Simulation summary

TiAgNaRb2S4 (space group C222)
functional: HSE
computed lowest direct band-gap energy E_dir: 2.847 eV

Ba4SiGeO8 (space group Pmn21), under an applied pressure of 4 GPa
functional: HSE
computed lowest direct band-gap energy E_dir: 6.413 eV

magnesium cadmium mercury sulfide (Mg2CdHg4S7) (space group R3m), (0001) biaxial strain, ε_∥ = +1.5%, ε_⊥ = 0
functional: HSE
computed lowest direct band-gap energy E_dir: 1.046 eV
strain-induced change in total energy: 4.692 meV per atom
average in-plane stress (tensile positive): 1.952 GPa

BeZn3S4 (space group R3m), +1.6% uniaxial strain along [1-100]
functional: GGA-PBEsol
computed lowest direct band-gap energy E_dir: 2.473 eV

calcium lead sulfide (CaPb4S5) (space group Immm)
functional: GGA-PBEsol
computed lowest direct band-gap energy E_dir: 0.780 eV

zinc cadmium gallium oxide (ZnCdGa4O8) (space group C2/m), [001]–[010] shear strain: +3.6%
functional: GW (G0W0@PBEsol)
computed lowest direct band-gap energy E_dir: 2.520 eV

sodium lead mercury chloride (Na2PbHgCl6) (space group R3), uniaxial [1-100] strain of +1.5%
functional: rSCAN
computed lowest direct band-gap energy E_dir: 3.066 eV

PbLaSbO6 (space group P312), under an applied pressure of 20 GPa
functional: BLYP
computed lowest direct band-gap energy E_dir: 2.498 eV

barium zinc nitride (BaZn2N2) (space group P-3m1)
functional: HSE
computed lowest direct band-gap energy E_dir: 1.810 eV

MgGePAs (space group I212121), in the MgSnPAs lattice
functional: GGA-PBEsol
computed lowest direct band-gap energy E_dir: 0.571 eV

ZnPbCdMgSe4 (space group I-4), uniaxial [110] strain of -1%
functional: r²SCAN
computed lowest direct band-gap energy E_dir: 2.422 eV

GaBP2 (space group P3m1), -1.5% biaxial strain in the (0001) plane
functional: HSE
computed lowest direct band-gap energy E_dir: 1.316 eV
strain-induced change in total energy: 6.061 meV per atom
average in-plane stress (tensile positive): -4.226 GPa

wurtzite BP (space group P63mc), +0.75% isotropic strain within the (11-20) plane
functional: LDA
computed lowest direct band-gap energy E_dir: 2.651 eV
experiment: BP (F-43m): smallest direct gap 4.25 eV (film, photo- and electroreflectance)

cesium silver fluoride (CsAg2F3) (space group Immm)
functional: MS1
computed lowest direct band-gap energy E_dir: 1.676 eV

HfSn3SSe7 (space group P3m1), -2.4% biaxial strain in the (0001) plane
functional: LDA
remark: doubtful: the gap is so narrow that the bands may be crossed or inverted
computed lowest direct band-gap energy E_dir: 0.645 eV

yttrium gallium oxide (Y3GaO6) (space group Cmc21), under an applied pressure of 12 GPa
functional: HSE
computed lowest direct band-gap energy E_dir: 5.897 eV
experiment: Y3GaO6 (Cmc21) at ambient pressure: band gap 5.49 eV (powder, UV-visible absorption)

Rb4H4TeS3 (space group P1), in the K4H4TeS3 lattice
functional: PBE0
computed lowest direct band-gap energy E_dir: 2.939 eV

Ga2Cu2STe3 (space group C2), +1% isotropic strain within the (001) plane
functional: HSE
computed lowest direct band-gap energy E_dir: 1.367 eV
strain-induced change in total energy: 1.519 meV per atom
average in-plane stress (tensile positive): 0.944 GPa

4H-Ge, uniaxial [11-20] strain of -2.4%
functional: QSGW
remark: doubtful
computed lowest direct band-gap energy E_dir: 0.865 eV

Ca3AsBrCl2 (space group P4/mmm), in the Ca3SbBrCl2 lattice
functional: GAM
computed lowest direct band-gap energy E_dir: 1.840 eV

potassium gold chloride (K4AuCl3) (space group Pm-3m)
functional: HSE
computed lowest direct band-gap energy E_dir: 4.695 eV

Si2ClF5 (space group I4mm)
functional: GW (G0W0@r2SCAN)
computed lowest direct band-gap energy E_dir: 7.763 eV

potassium sodium copper oxide (KNa2CuO2) (space group I4mm)
functional: r2SCANh
computed lowest direct band-gap energy E_dir: 3.305 eV

B2PBi (space group R3m), in the B2PSb lattice
functional: HSE
computed lowest direct band-gap energy E_dir: 1.533 eV

strontium gallium phosphide (SrGa2P2) (space group P63/mmc)
functional: GW (G0W0@r2SCAN)
computed lowest direct band-gap energy E_dir: 1.291 eV

silver aluminum sulfide (AgAlS2) (space group R-3m), uniaxial [1-100] strain of -1.2%
functional: GLLB-SC
computed lowest direct band-gap energy E_dir: 3.242 eV
experiment: unstrained AgAlS2 (chalcopyrite, I-42d): band gap 3.13 eV

TaNaOCl4 (space group C2)
functional: r2SCAN+D3(BJ)
computed lowest direct band-gap energy E_dir: 3.316 eV

KNaCu2Te2 (space group P-3m1)
functional: r2SCAN+rVV10
computed lowest direct band-gap energy E_dir: 1.073 eV

sodium lithium fluoride (NaLi2F3) (space group Immm)
functional: mBEEF
computed lowest direct band-gap energy E_dir: 8.085 eV

PbSrSO6 (space group P312), in the CaPbSO6 lattice
functional: vdW-DF2
computed lowest direct band-gap energy E_dir: 1.246 eV

Mg3SnSeTe3 (space group Pmm2)
functional: HSE
computed lowest direct band-gap energy E_dir: 1.857 eV

PbAgSeF (space group P4/nmm), (001) biaxial strain, ε_∥ = -1.5%, ε_⊥ = 0
functional: r2SCAN+rVV10+SOC
computed lowest direct band-gap energy E_dir: 1.815 eV